Calculated properties

With PBE, we obtain for spinel ZnFe2O4 [Fd-3m] (remark: in its own antiferromagnetic order) a net magnetic moment of 0.00 μB per atom.
Calculations on CrF3 [R-3c] with OFR2 (remark: in its own antiferromagnetic order) yield a net magnetic moment of 0.00 μB per atom.
Calculations on pyrite-type MnTe2 [Pa-3] with BLYP (remark: in its own antiferromagnetic order) yield a net magnetic moment of 0.00 μB per atom.
With AM05, we obtain for AlB2-type UB2 a net magnetic moment of 0.00 μB per atom.
Calculations on Cr5Si3 [I4/mcm] with BLYP yield a net magnetic moment of 0.00 μB per atom.
With optB88-vdW, we obtain for Fe4O5 [Cmcm] (remark: in its own antiferromagnetic order) a net magnetic moment of 0.00 μB per atom.
With SCAN, we obtain for delta-MoN [P63mc] a net magnetic moment of 0.00 μB per atom.
Calculations on A15 Nb3Al [Pm-3n] with optB88-vdW yield a net magnetic moment of 0.00 μB per atom.
With HSEsol, we obtain for CaC2-type KO2 (remark: in its own antiferromagnetic order) a net magnetic moment of 0.00 μB per atom.
With PBE, we obtain for HoRh [Pm-3m] (remark: 4f moments left out) a net magnetic moment of 0.00 μB per atom.
Calculations on V2GeC [P63/mmc] with vdW-DF3-opt2 yield a net magnetic moment of 0.00 μB per atom.
Calculations on tolbachite (CuCl2) [C2/m] with r²SCAN+D3 (remark: in its own antiferromagnetic order) yield a net magnetic moment of 0.00 μB per atom.
Experiment gives CaIrO3 (Cmcm) a saturation moment per atom of 0.008 μB (polycrystal, 5 K, SQUID magnetometry). With r²SCAN+D4, we obtain for CaIrO3 [Cmcm] (remark: in its own antiferromagnetic order) a net magnetic moment of 0.00 μB per atom.
Calculations on spinel MgCr2O4 with HSEsol (remark: in its own antiferromagnetic order) yield a net magnetic moment of 0.00 μB per atom.
Calculations on pyrite-type NiS2 with rVV10 (remark: in its own antiferromagnetic order) yield a net magnetic moment of 0.00 μB per atom.
Calculations on B20 CrSi with BEEF-vdW yield a net magnetic moment of 0.31 μB per atom.